Calculated properties

PBEsol gives trigonal Mg1 S4 Se2 Zn5 [P3m1] (at 2 GPa) an electron band mass of 0.16 m0.

MS-B86bl predicts that rhombohedral ordered IrSbTe0.25S0.75 [R3] (on the lattice of Ir4Bi4TeS3) has an electron band mass of 0.56 m0.

In experiments on Kr (solid, Fm-3m) at ambient pressure, the electron mass is 0.5 m_e (from Wannier series of methyl iodide impurity, impurity absorption spectra). revTPSS predicts that Kr [Fm-3m] (at 1.5 GPa) has an electron band mass of 0.43 m0.

In the lab, In0.5Ga0.5P (alloy, F-43m) shows an electron mass of 0.092 m_e (film, optically detected cyclotron resonance). r2SCAN predicts that trigonal ordered In0.5Ga0.5P [P3m1] (+3% biaxial strain in the (0001) plane) has an electron band mass of 0.17 m0.

LDA (VWN) gives CsBaP [P4/nmm] an electron band mass of 0.29 m0.

r2SCAN predicts that Pb4Mg2Se5Te [P-3m1] has an electron band mass of 0.26 m0.

HSE06 predicts that rhombohedral ordered Hg0.5Zn0.5O [R-3m] (-0.8% biaxial strain in the (10-10) plane) (remark: doubtful: a label or description may not fit the structure that was computed) has an electron band mass of 0.38 m0.

SCAN+rVV10 predicts that NaBrF2 [R-3m] (at 5 GPa) has an electron band mass of 0.75 m0.

TM gives CaC4O4 [I41/amd] an electron band mass of 2.16 m0.

rev-vdW-DF2 gives AgS2TaO7 [Cmcm] (+1.6% biaxial strain in the (100) plane, other dimensions held) (remark: doubtful) an electron band mass of 2.30 m0.

PBEsol predicts that orthorhombic Mg1 Pb2 Se3 [Immm] has an electron band mass of 0.18 m0.

PBEsol predicts that CdSiBr6 [R-3] has an electron band mass of 0.28 m0.